Crystal, Space group, Case, Theory, Remark, Highest zone-center phonon [cm-1], measured
HfWV2C4, C2/m, -, PET-OMat-S (machine-learned potential), without LO-TO splitting, 679, -
LaBaO2Br, "I4mm, No. 107", -, PBEsol, without LO-TO splitting, 428, -
Ca4Mn4P4CN3, "I4mm, No. 107", -, SevenNet-l3i5 (machine-learned potential), without LO-TO splitting, 1017, -
Ba2HfFeO6, Fm-3m, -, PBEsol, without LO-TO splitting, 753, -
Eu3Mg4Y, "P4/mmm, No. 123", -, PBEsol, without LO-TO splitting, 209, -
CoSn8, "P-62m, No. 189", -, PET-OMat-S (machine-learned potential), without LO-TO splitting, 181, -
YLuSc2O6, P-3m1, -, MACE-MPA-0 (machine-learned potential), without LO-TO splitting, 656, -
AlSe, -, "2D sheet, +1% equibiaxial in-plane strain", r2SCAN, without LO-TO splitting, 456, -
Ru3Ni2, "R-3m, No. 166", -, MACE-MPA-0 (machine-learned potential), without LO-TO splitting, 238, -
ZrIrCo4, "F-43m, No. 216", -, PET-OMat-S (machine-learned potential), without LO-TO splitting, 333, -
β-InSe, P63/mmc, -, r2SCAN+D3(BJ), without LO-TO splitting, 228, highest zone-centre phonon 227 cm⁻¹ (micro-Raman at room temperature)
AlB2, "P6/mmm, No. 191", fixed MgB2 cell, MACE-MPA-0 (machine-learned potential), without LO-TO splitting, 622, "unstrained AlB2 (hexagonal AlB2-type, P6/mmm): highest zone-centre phonon 980 cm⁻¹ (Raman scattering)"
Ni7GeSi6, "P4/mmm, No. 123", -, MACE-MPA-0 (machine-learned potential), without LO-TO splitting, 345, -
Sr2LaRuO6, "P4/mmm, No. 123", -, SevenNet-0 (machine-learned potential), without LO-TO splitting, 690, -
ordered InP0.4As0.6, "I-4m2, No. 119", -, GFN1-xTB (tight binding), without LO-TO splitting, 341, -
WCoNi6, "P4/mmm, No. 123", -, PBEsol, without LO-TO splitting, 273, -